1. monoclinic NaLiRuNbO₆ (Pc), (0 1 0)-oriented surface: r2SCAN surface energy σ 1.17 J m-2
2. Cr3O8 (P-3): r2SCAN+U (remark: the magnetic order is undecided) magnetic moment per atom 0.18 μB/atom
3. tetragonal molybdenum sesquioxide (Mo₂O₃) (P4/mbm), non-spin-polarized: r2SCAN crystal density 5.95 g/cm3, atomisation energy per atom 5.72 eV atom⁻¹, Fermi-level density of states 0.159 per eV per atom
4. trigonal Li₃GeS₂ (P3̄m1): r2SCAN magnetic moment per atom 0.00 μB/atom
5. monoclinic Ga₂Ti₇O₆ (C2/m): r2SCAN+DMFT at 600 K magnetic-ion contribution to the states at the poorer edge of the DMFT gap (0 if there is no gap or a wide band sets it) 0.00 %
6. monoclinic Ca₂AlVO₆ (P2₁): r2SCAN crystal density 4.07 g/cm3, energy above the convex hull of competing phases 51 meV/atom, atomisation energy per atom 6.05 eV atom⁻¹
7. tetragonal zinc titanium nitride (ZnTiN₂) (I4̄2d), carriers: electrons: HSE06 with spin-orbit coupling where it matters, at 300 K electron density-of-states effective mass (HSE06) 0.68 m_0
8. hexagonal ZnScN (P6₃/mmc): r2SCAN (remark: the magnetic order is undecided) largest atom-resolved magnetic moment 0.09 μ_B, spontaneous magnetization 0.02 T, magnitude of the spin polarisation P at the Fermi energy 78 %, magnetic energy difference ΔE = E_other − EFM (lowest-energy other order) 3 meV per magnetic atom
9. tetragonal Li₉Ca₂MgOF₁₃ (I4/mmm): r2SCAN incompressibility 81 GPa
10. cubic Ti₃Mn₃Sn₂ (Pn3̄m): r2SCAN V/N 16.8 Å^3/atom
11. HgCd3Te4 (P-43m): r2SCAN+rVV10 E_form -0.42 eV atom⁻¹
12. Dy2MgS4 (Cmc21): PBEsol crystal density 5.40 g/cm3, energy above the convex hull of competing phases 37 meV/atom [measured: density = 5.26 g/cm³ (MnY2S4 type, X-ray)]
13. rhombohedral Si₂O₃NH (R3m): r2SCAN+rVV10 crystal density 1.86 g/cm3, energy above the convex hull of competing phases 34 meV/atom, atomisation energy per atom 5.84 eV atom⁻¹
14. monoclinic Ag₄RuO₅ (C2/c): r2SCAN largest atom-resolved magnetic moment 1.28 μ_B, spontaneous magnetization 0.00 T, magnitude of the spin polarisation P at the Fermi energy 0.00 %, magnetic energy difference ΔE = E_other − EFM (lowest-energy other order) -36 meV per magnetic atom
15. monoclinic LaYCo₂C₂ (Cm): PBEsol+DMFT at 600 K with a fixed double counting magnetic-ion contribution to the states at the poorer edge of the DMFT gap (0 if there is no gap or a wide band sets it) 0.00 %
16. monoclinic RbCrV₂O₇ (P2/c): r2SCAN+U (remark: the magnetic order is undecided) magnetic moment per atom 0.27 μB/atom
17. orthorhombic Co₃Ni (Pmmn), double counting: fixed, bands: r2scan, kelvin: 600: r2SCAN+DMFT at 600 K with a fixed double counting magnetic-ion contribution to the states at the poorer edge of the DMFT gap (0 if there is no gap or a wide band sets it) 0.00 %, mean long-time local moment on cobalt in dynamical mean-field theory 0.72 μ_B
18. CoNbF6 (P-1): r2SCAN+U E_form -2.90 eV atom⁻¹
19. L10 NiPd (P4/mmm), (1 1 0)-oriented surface: r2SCAN vacuum work function 4.85 eV
20. monoclinic Mg₂MoO₅ (Cc): r2SCAN E_form -2.54 eV atom⁻¹
21. cubic disodium tungstate (Na₂WO₄) (Fd3̄m): r2SCANh E_form -2.32 eV atom⁻¹ [measured: formation enthalpy = -2.287 eV/atom (reaction calorimetry)]
22. BaIn2BiSb (P2/m): r2SCAN+rVV10 incompressibility 35 GPa
23. monoclinic KNiP₂O₇ (P2₁/c): r2SCAN (remark: the magnetic order is undecided) largest atom-resolved magnetic moment 0.99 μ_B, spontaneous magnetization 0.00 T, magnetic energy difference ΔE = E_other − EFM (lowest-energy other order) -1 meV per magnetic atom
24. tetragonal Na₃CdOF₃ (P4/mmm), (1 1 1)-oriented surface: r2SCAN surface energy σ 0.61 J m-2
25. orthorhombic W₁₉MoSi₄ (Pmmm): r2SCAN crystal density 16.71 g/cm3, energy above the convex hull of competing phases 146 meV/atom, atomisation energy per atom 7.27 eV atom⁻¹, Fermi-level density of states 0.48 per eV per atom
26. triclinic RaAg₂Au₄ (P1̄): r2SCAN E_form -0.35 eV atom⁻¹
27. Li4Rh2B (I4/mmm): r2SCAN E_form -0.23 eV atom⁻¹
28. monoclinic Y₂C₃Sb (P2₁/c): r2SCAN+rVV10 calculated electronic band gap 0.00 eV
29. Zn3VO5 (P-1): r2SCAN+U magnetic moment per atom 0.00 μB/atom
30. tetragonal CrTiO₄ (I4₁md): r2SCAN crystal density 4.58 g/cm3, atomisation energy per atom 5.96 eV atom⁻¹, Fermi-level density of states 0.121 per eV per atom
31. triclinic K₂Mn₇Fe₄O₂₀(OH)₂ (P1): r2SCAN+U V/N 10.2 Å^3/atom
32. CsCl-type MnZn, (1 1 0)-oriented surface: r2SCAN surface energy σ 1.49 J m-2